ordered In0.25Al0.75N in #156, +3% [0001] uniaxial strain; PET-MAD-S 1.6 (machine-learned potential); average κ_L at 300 K 90.63 W m-1 K-1; lattice thermal conductivity perpendicular to the c axis at 300 K 115.9 W m-1 K-1; phonon thermal conductivity along the c-axis at 300 K 40.13 W m-1 K-1; κ_l,avg (300 K, no isotope scattering) 91.14 W m-1 K-1
CdAsP in #156; HSE06; theoretical band gap 0.00 eV
B5N3PAs in #44, (100) biaxial strain, ε_∥ = +4.5%, ε_⊥ = 0; r2SCAN; strain-induced change in total energy 61.58 meV atom⁻¹; avg. in-plane stress (+ = tension) 24.13 GPa
YLuNi2Sb2 in #115, (2,2) superlattice; PBEsol; ΔH_f -0.92 eV per atom
ordered Ba0.5Sr0.5NbO3 in #225, at p = 7.5 GPa; PET-OMat-S (machine-learned potential) (remark: without LO-TO splitting); top zone-centre optical mode 800 cm⁻¹
Au4GeBi2S in #139; r²SCAN+D3(BJ)-ATM; DOS near E_F (about ±0.2 eV) 0.366 states/eV per atom
Si4GeC3 in #215; TM; DOS near E_F (about ±0.4 eV) 0.188 states/eV per atom; formation energy referenced to the F-43m phases of SiC and SiGe 395.3 meV atom⁻¹
Ta2Co3Cu in #166; PBEsol; DOS near E_F (about ±0.2 eV) 1.048 states/eV per atom
ordered CsCd0.5Mg0.5IBr2 in #139; MACE-MPA-0+D3(BJ) (machine-learned potential) (remark: without LO-TO splitting); top zone-centre optical mode 200 cm⁻¹
HfRu2TiO8 in Cmm2; r2SCAN; elastic-constant Debye temperature T_D 566.0 K
ordered Rb0.5Na0.5GaSi in #99; PET-OMat-S (machine-learned potential); frequency of the lowest Γ-point optical mode (negative values denote imaginary frequencies) 48.92 cm⁻¹
CsRbKP in #216; r²SCANh; theoretical band gap 2.00 eV
InVO4 (indium vanadate) in #30; PET-OMat-S (machine-learned potential); average κ_L at 300 K 3.849 W m-1 K-1; κ_l,avg (300 K, no isotope scattering) 3.852 W m-1 K-1
RhAl3 in #223; PBEsol; Poisson's ratio (Voigt–Reuss–Hill average) 0.234; longitudinal sound speed in the polycrystalline material 7.157 km/s; polycrystalline transverse sound velocity 4.218 km/s; elastic-constant Debye temperature T_D 571.5 K
PbHg2ZnS4 in #121; r2SCAN (remark: without LO-TO splitting); top zone-centre optical mode 298 cm⁻¹
Li3InAl2Te6 in I-4; MVS; directionally averaged hole effective mass (harmonic mean) 0.555 m_0
Be2PN3 in Cmc21, +1.5% uniaxial strain along [001]; r²SCAN+D3(BJ)-ATM; ε(0) 8.7
CaAuAgGe2 in #119, in the CaAuCuGe2 lattice; HISS+SOC; theoretical band gap 0.00 eV
α-SnS in Pnma, -3% biaxial strain in the (001) plane; HSE06; d_max from Sn to its first coordination shell 2.647 Å; strain perpendicular to the (001) plane 4.807 %
ordered In0.8Ga0.2N in #160; PET-MAD-S 1.6 (machine-learned potential); frequency of the lowest Γ-point optical mode (negative values denote imaginary frequencies) 53.50 cm⁻¹; average κ_L at 300 K 51.74 W m-1 K-1; lattice thermal conductivity perpendicular to the c axis at 300 K 56.90 W m-1 K-1; κ_l,avg (300 K, no isotope scattering) 52.46 W m-1 K-1 [measured: In0.8Ga0.2N (alloy, P63mc): thermal conductivity 5.3 W/(m K) (film, 723 nm, 295 K, time-domain thermoreflectance)]
Au2AgGa2 in P-3m1; PET-OMat-S (machine-learned potential); frequency of the lowest Γ-point optical mode (negative values denote imaginary frequencies) 40.51 cm⁻¹
ordered Zn0.5Cd0.5Ga2O4 in #12; HISS; volume 10.6 Å³/atom
Li2BaSbP in #107; PET-MAD-S 1.6 (machine-learned potential) (remark: without LO-TO splitting); top zone-centre optical mode 363 cm⁻¹
ordered Na1.5Li1.5H2At in #21; HSE06; theoretical band gap 3.92 eV